Ba2AuAs [R3m] by r2SCAN+rVV10 -> volume 37 Å³ per atom
HfTi2Si2 [P4/mbm] by DFT-r2SCAN -> volume 16 Å³ per atom
LaMgSb3 [Pbcm] by r2SCAN+rVV10 -> volume 28 Å³ per atom
Cs2Hg3S4 [Ibam] by r2SCAN+rVV10 -> volume 29 Å³ per atom [lab value: volume 29.19 Å³/atom (293 K, diffraction)]
CaIn2F8 [C2/m] by DFT-r2SCAN -> volume 14 Å³ per atom
BaAg2SiSe2S2 [C2] by r2SCAN+rVV10 -> volume 24 Å³ per atom
Y2Ni [C2/m] by DFT-r2SCAN -> volume 25 Å³ per atom
Hf3NiPd2Ga3 [P-6] by DFT-r2SCAN -> volume 16 Å³ per atom
C26H31NO4 [P1] by r2SCAN+rVV10 -> volume 8 Å³ per atom
LaNi5P3 [Cmcm] by DFT-r2SCAN -> volume 13 Å³ per atom [lab value: volume 13.62 Å³/atom (diffraction)]
Dy3Sc2S7 [C2/m] by DFT-r2SCAN -> volume 21 Å³ per atom
Cs3RbV2Br9 [C2/m] by r2SCAN+U+rVV10 -> volume 35 Å³ per atom